RuCoSi2 [No. 4], +1.2% shear, axes [010] and [100]
functional: PBEsol
nearest-neighbor distance averaged over all atoms: 2.324 Å
shortest Co–neighbor distance in the first coordination shell: 2.301 Å
d_max from Co to its first coordination shell: 2.850 Å

Al2Cu [P-3m1], +3% biaxial strain in the (11-20) plane
functional: PBEsol
remark: without LO-TO splitting
top zone-centre optical mode: 314 cm-1

Cs2SnGeI6 [No. 83], -3% [100] uniaxial strain
functional: HSE06@PBE
calculated band gap E_g: 0.63 eV
expt.: Cs2SnGeI6 (alloy, R3m): band gap 1.5 eV (film, optical absorption)

tetragonal Ruddlesden-Popper Sr3Hf2O7
functional: SCAN
hole effective mass (harmonic mean over directions): 1.395 mₑ

TaNbAsP [No. 44], -0.8% [010] uniaxial strain
functional: PBEsol
density of electronic states g(E) within roughly 0.2 eV on either side of the Fermi level: 0.146 states/eV per atom
strain energy: 0.725 meV atom⁻¹
σ_uniaxial (tensile > 0): -1.719 GPa

Ge2Si [No. 12]
functional: PBE
lowest Γ-point phonon frequency excluding acoustic modes (imaginary reported as negative): 85.98 cm-1

AlB3N4 [P-43m], +4.5% uniaxial strain along [111]
functional: GFN1-xTB (tight binding)
volume: 7.4 Å³ per atom

TiZrTaV [No. 25]
functional: PBEsol
volume: 17.2 Å³ per atom